DFT results

In4Se3S in P-6m2 by r2SCAN+D3(BJ) (remark: doubtful: it includes the strain energy of another functional's geometry) → total energy with respect to the P3m1-ordered phase 0.022 meV/atom
RbAgCuBr₄ in P4₂/mmc, +1% biaxial strain in the (100) plane by PET-OMat-S (machine-learned potential) → atomic volume 38 Å³/atom
indium(III) nitride in P6₃/mmc by GGA-PBE → atomic volume 13 Å³/atom; vs expt.: InN (P63mc): volume = 15.39 Å³/atom (diffraction)
tungsten disulphide, 2D sheet by revPBE → CBM depth below vacuum 3.9 eV